Crystal, Symmetry, Case, Method, Remark, Result, experiment
Zn2HgS2Te, Cm, -, TASK, -, effective mass of electrons 0.17 m_e, -
Sb3P5O14, P-1, -, GW (G₀W₀@PBEsol), -, calculated band gap 4.68 eV, -
ordered Ge0.9Sn0.1, I-4, "(001) biaxial strain, ε = -0.8%", GFN1-xTB (tight binding), -, calculated band gap 0.00 eV, "Ge0.9Sn0.1 (alloy, Fd-3m): smallest direct gap 0.53 eV (film, 59 nm, 82 K, photovoltage spectroscopy)"
stillwellite-type CaBPO5, -, -, MACE-MPA-0 (machine-learned potential), -, shear modulus (VRH average) 54.55 GPa; Young's modulus (Voigt–Reuss–Hill average) 138.4 GPa; elastic stiffness c11 181.9 GPa; elastic stiffness c12 70.28 GPa; elastic stiffness c13 49.20 GPa; elastic stiffness c33 194.8 GPa, -
W2NbS6, P-6m2, -, r²SCAN, doubtful: it includes the strain energy of another functional's geometry, formation energy per atom -1.00 eV atom⁻¹, -
BaYSb, I4/mmm, -, r²SCAN, -, formation energy per atom -1.01 eV atom⁻¹, -
Ga3N2P, R32, on the lattice of Ga3N2As, HSE06, -, calculated lowest direct band-gap energy E_dir 2.929 eV; harmonic average of the effective mass of holes over crystal directions 1.744 m_e, -
FeIn4, Im-3m, ferromagnetic alignment, rVV10, -, average volume per atom 24.4 Å³ per atom, -
C14H4Se12, P21, -, LDA, -, harmonic average of the effective mass of holes over crystal directions 1.117 m_e, -
NiAl2, Fm-3m, -, LDA, -, lowest ω_opt(Γ) (< 0 if imaginary) 282.5 1/cm, -
Sn2Te2Se, Cmc21, uniaxial [100] strain of -1.5%, BEEF-vdW, -, electronic density of states near the Fermi level (within about 0.2 eV) 0.496 states/eV per atom, -
Li2Y2SiS6, Cc, -, HSE06, -, "density ρ 2.814 g/cm³; avg. NN distance rNN 2.315 Å; lattice parameter a 13.12 Å; b-axis lattice constant 6.760 Å; unit-cell parameter c 12.14 Å; ∠(a, c) of the conventional cell 115.4 degrees", -